HSE06 hybrid DFT gives CaIrB(100) surface [C2/m, #12] (t_film = 3.5 Å) (remark: doubtful) a near-Fermi-level density of states (DOS, window half-width ≈ 0.2 eV) of 0.330 states/eV per atom. MS0 gives W substituting for Hf (8-fold site) in Hf5In3 [P63/mcm] (1 in 20) (remark: doubtful: it includes the strain energy of another functional's geometry) a substitution energy of 0.91 eV. vdW-DF-C09 gives a neutral O vacancy (next to 5 Ca and 1 Zn) in Ca3ZnO4 [Cmmm] (32-atom cell, from the pure elements) (remark: doubtful: it includes the strain energy of another functional's geometry) an E_form of 6.46 eV. r2SCAN meta-GGA predicts that Y2Ir3Ga(10-10) surface [P63/mmc, #194] (t_film = 14.2 Å) has an average nearest-neighbor distance ⟨dNN⟩ of 2.686 angstrom, a height difference between the highest and lowest nuclei in the film of 12.85 angstrom and a minimum interatomic distance of 2.518 angstrom. GGA-PBEsol predicts that ThZn4 [I4/mmm, #139] has a formation energy of -0.28 eV/atom. r2SCAN+rVV10 predicts that a neutral O vacancy (site 2 of 7) in LiInP2O7 [P21] (44-atom cell, from the pure elements) has an E_form of 4.60 eV. HSE06 hybrid DFT gives Rb2TeSe2(110) surface [Cmc21, #36] (t_film = 12.7 Å) a surface formation energy of 0.15 J m-2. DFT-LDA gives the (11-20) surface of KScSe2 [R-3m] (9.9 Å film) a calculated band gap of 1.23 eV. r2SCAN+SOC gives Y substituting for Mo (12-fold site) in Mo3B2 [P4/mbm] (16.7% Y) a near-Fermi-level density of states (DOS, window half-width ≈ 0.4 eV) of 0.473 states/eV per atom. HSE06 hybrid DFT gives Sc4Pt2AgZn(11-20) surface [R-3m, #166] (t_film = 4.7 Å) a calculated band gap of 0.00 eV. GGA-PBEsol predicts that the (10-10) surface of V2Mo3Cr4 [P-3m1] (10.9 Å film) has a near-Fermi-level density of states (DOS, window half-width ≈ 0.2 eV) of 0.777 states/eV per atom. r2SCAN meta-GGA predicts that a neutral vacant barium site (Va(Ba)) in Ba4SrSn3O12 [Im-3m, #229] (40-atom host supercell) has a near-Fermi-level density of states (DOS, window half-width ≈ 0.4 eV) of 0.861 states/eV per atom. r2SCAN+SOC gives CsRbPdS2(100) surface [Imm2, #44] (t_film = 11.0 Å) a surface formation energy of 0.69 J m-2. HSE06 hybrid DFT gives a neutral vacant ruthenium site (Va(Ru)) (site 2 of 2) in Ru2CoNiAl4 [P4/mmm, #123] (32-atom host supercell) (remark: doubtful: the average over energy may be far from the value at the Fermi level itself, and can even change the other way) a near-Fermi-level density of states (DOS, window half-width ≈ 0.4 eV) of 0.205 states/eV per atom. PET-OMat-S+D3(BJ) (machine-learned potential) gives a neutral vacant chlorine site (Va(Cl)) in VCl3 [P-31m, #162] (in the vanadium-rich limit, using a cell of 24 atoms) an E_form of 0.57 eV. r2SCAN meta-GGA predicts that Ti substituting for Sc in ScCu3Ga2 [P63/mmc] (1 in 6) has a substitution energy of 0.73 eV. HISS predicts that the (110) surface of MgHfZrPd [P4mm] (6.9 Å film) has a calculated band gap of 0.00 eV. GGA-PBEsol gives SrAgAl2Si [Imm2] a near-Fermi-level density of states (DOS, window half-width ≈ 0.2 eV) of 0.218 states/eV per atom, a Voigt–Reuss–Hill shear modulus of 48.60 GPa, an E_Hill of 118.7 GPa, a Voigt-Reuss-Hill Poisson ratio ν_VRH of 0.222, a longitudinal wave velocity of the polycrystalline aggregate of 5.462 km s⁻¹ and a transverse elastic wave velocity in the polycrystal of 3.266 km s⁻¹. rev-vdW-DF2 predicts that LaScP(100) surface [I4/mmm, #139] (t_film = 6.3 Å) has a near-Fermi-level density of states (DOS, window half-width ≈ 0.2 eV) of 1.138 states/eV per atom. HSEsol+SOC predicts that LaCoBN(100) surface [P4/nmm, #129] (t_film = 12.9 Å) has an electron work function of 2.88 eV. r2SCAN meta-GGA predicts that Sn3Ge9Si2 [P1, #1] has a unit-cell parameter a of 4.119 angstrom, a lattice constant b of 5.829 angstrom and a unit-cell parameter c of 14.88 angstrom. DFT-LDA predicts that Sc4C2SSe(11-20) surface [P-6m2, #187] (t_film = 3.4 Å) has an EA of 3.31 eV. r2SCAN meta-GGA predicts that a (110)-oriented slab of MgAg2Cu (thickness t ≈ 11 Å) has an electron work function of 4.29 eV. HSE06 hybrid DFT gives MnFeAl2(110) surface [Cmcm, #63] (t_film = 12.2 Å) a calculated band gap of 0.00 eV. r2SCAN meta-GGA predicts that a zirconium substitutional on antimony (Zr(Sb)) (6-fold site) in Sb4Te3 [R-3m, #166] (on 1 of 16 sublattice sites) (remark: doubtful) has a unit-cell parameter c of 43.94 angstrom. r2SCAN meta-GGA gives Mo substituting for Hf in Hf3N [P6322] (1 in 18) a unit-cell parameter a of 5.541 angstrom, a unit-cell parameter c of 5.154 angstrom, an average distance from the dopant site to its 2 nearest neighbors of 2.161 angstrom and a ΔV/V (per-atom volumes) of -1.674 %. PET-OMat-S (machine-learned potential) predicts that the (100) surface of V5Pd7 [C2/m] (12.2 Å film) has a surface formation energy of 1.97 J m-2. r2SCAN meta-GGA predicts that the (111) surface of VRh3 [Pm-3m] (8.7 Å film) has a surface formation energy of 2.45 J m-2. optB88-vdW predicts that a neutral vacant zirconium site (Va(Zr)) (13-fold site) in Zr4PdAg [P4/mmm, #123] (24-atom supercell, referenced to the pure elements) (remark: doubtful: it includes the strain energy of another functional's geometry) has an E_form of 2.79 eV. r2SCAN meta-GGA predicts that beryllium at a substitutional site (Be(Fe)) in epsilon-Fe (on 1 of 36 sublattice sites) has a near-Fermi-level density of states (DOS, window half-width ≈ 0.4 eV) of 0.929 states/eV per atom, a spin polarisation of the electronic states near the Fermi level of -69.80 %, a net spin magnetisation per cell of 95.27 μB and a largest local spin magnetic moment μ_spin of 2.868 μB. GGA-PBEsol gives KMnF3 [P21/m, #11] (remark: not the ground state) a largest local spin magnetic moment μ_spin of 4.349 μB. When KMnF3 (Pnma) is measured, the ordered moment is 4.8 μB (for Mn, give or take 0.2, at 10 K, by neutron diffraction, on a powder). HSE06 hybrid DFT gives a neutral tin-on-indium antisite defect (Sn(In)) in Ni3InSnS2 [R-3m, #166] (28-atom supercell, referenced to the pure elements) (remark: doubtful: it includes the strain energy of another functional's geometry) an E_form of 0.38 eV.